DFT results

1. PdPbBi in I4mm, #107: PBE+D3(BJ) lattice parameter a 3.363 Å, unit-cell edge length c 12.73 Å, crystal density 12.06 g/cm³, average distance from each atom to its closest neighbor 2.948 Å, d_min(Bi–first shell) 2.919 Å, distance from bismuth to the furthest atom in its first coordination sphere 2.919 Å
2. BaPbZr2O6 in Pmm2: mBJ calculated Eg^dir 4.391 eV
3. CuCoAl2 in P4/mmm, #123: PBE (remark: doubtful) ⟨vF⟩ 5.984 10⁵ m/s
4. NbAs in I41md, #109: PBE atomic volume 17.9 Å³ per atom; vs lab value: volume 17.39 Å³/atom (diffraction)
5. C15 CaIr2 in Fd-3m: vdW-DF2 enthalpy of formation -0.69 eV/atom
6. NiO in P63mc, on the lattice of ZnO: PBEsol DOS near EF (about ±0.2 eV) 1.730 states/eV per atom, ⟨vF⟩ 1.854 10⁵ m/s
7. ZrPtPd2Ge2 in P2/m: PBE DOS near EF (about ±0.4 eV) 0.594 states/eV per atom
8. BiRuO3 in R3c, #161, biaxially strained by +1.6% in the (0001) plane: PBE atomic volume 12.5 Å³ per atom